Calculations on a sheet of Sn2Ge2SSe3 (+1% biaxial strain in its plane) with LDA (VWN) yield a computed band gap of 0.89 eV.

Calculations on Cd3Ga2SiO8 (space group Cm) with HSE06@PBE yield a computed band gap of 2.27 eV.

Calculations on BaAlBO3F2 (space group P-62c) (-1% biaxial strain in the (0001) plane) with PBE0@PBE yield a computed band gap of 9.11 eV. Experiment gives unstrained BaAlBO3F2 (P-62c) an optical gap of 7.52 eV (UV absorption edge).

With DFT (PBEsol), we obtain for LiNa2CuSe2 (space group P-6m2) (+1% biaxial strain in the (0001) plane) a computed band gap of 0.27 eV.

Calculations on cuprous aluminum tetrachloride (space group P2/m) with PBE+D3(BJ) yield a computed band gap of 1.73 eV. In the lab, CuAlCl4 (P-42c) shows an optical gap of 4.39 eV (powder, diffuse reflectance).

With r2SCAN meta-GGA, we obtain for Y4PO4Cl (space group C2/m) a computed band gap of 1.08 eV.

With HSE06@PBE, we obtain for SiGe (space group P3m1) a computed band gap of 1.06 eV. Experimentally, Si0.5Ge0.5 (alloy, amorphous) has an optical gap of 1.45 eV (film, hydrogenated a-Si,Ge:H, about 50 at.% Ge, glow discharge, Tauc plot).

Calculations on SnHfO4 (space group P-421m) with HSE06@PBE yield a computed band gap of 4.07 eV.

Calculations on PbSiC2 (space group P6_3mc) (on the lattice of SnSiC2) with PBEsol0 yield a computed band gap of 2.64 eV.

With MS2, we obtain for Si3C2Ge (space group P3m1) (at 1.5 GPa) a computed band gap of 0.00 eV.

Calculations on a 2D sheet of SnGaSbSe4 with WC yield a computed band gap of 0.31 eV.

Calculations on In (space group I-43d) (-1% biaxial strain in the (001) plane) with WC yield a computed band gap of 0.00 eV. Measurements on unstrained In (I4/mmm) find a band gap of 0 eV (a metal, no gap).

Calculations on alpha-germanium nitride (-0.8% biaxial strain in the (0001) plane) with DFT (PBEsol) yield a computed band gap of 2.36 eV.

With HSE06@PBE, we obtain for Hg2Zn6S7Se (space group P3m1) (+2% biaxial strain in the (11-20) plane, other dimensions held) a computed band gap of 1.50 eV.

With RPBE, we obtain for rock-salt GaN (space group Fm-3m) (-0.8% uniaxial strain along [111]) a computed band gap of 0.45 eV. Experimentally, unstrained GaN (phase not stated) has a band gap of 3.4 eV (direct, approximate).

Calculations on AlBP2 (space group P-3m1) with PBE+D3(BJ) yield a computed band gap of 0.00 eV.

With rev-vdW-DF2, we obtain for Pb2SeTe (space group P2_1/m) a computed band gap of 0.56 eV. When PbSe0.5Te0.5 (alloy, Fm-3m) is measured, the band gap is 0.3 eV (300 K, optical gap).

Calculations on WO3 (space group P4/nmm) with HSE06@PBE yield a computed band gap of 2.22 eV. In experiments on WO3 (P21/c), the band gap is 2.6 eV.

With r2SCAN meta-GGA, we obtain for yttrium tantalate (space group Pmn2_1) a computed band gap of 4.97 eV. Experiment gives YTaO4 (P2/c) an optical gap of 5.1 eV (at an unstated temperature, from absorption and luminescence, on a powder).

Calculations on Fe2PdNiB4 (space group Pm) with r2SCAN meta-GGA yield a computed band gap of 0.00 eV.

With r2SCAN meta-GGA, we obtain for CuO (space group P42/mmc) (+1% biaxial strain in the (001) plane) a computed band gap of 0.00 eV.

Calculations on MoSTe (space group R3m) (+2.4% biaxial strain in the (0001) plane) with LDA (VWN) yield a computed band gap of 0.23 eV.

Calculations on tetragonal perovskite barium titanate with GW (G0W0 from LDA) yield a computed band gap of 3.40 eV. As measured, it has a band gap of 3.3 eV (n-type).

Calculations on Ba2ZrTiO6 (space group P4/mmm) (+1% uniaxial strain along [001]) with GLLB-SC yield a computed band gap of 4.48 eV. Experimentally, unstrained Ba2ZrTiO6 (alloy, Pm-3m) has a band gap of 3.3 eV (diffuse reflectance).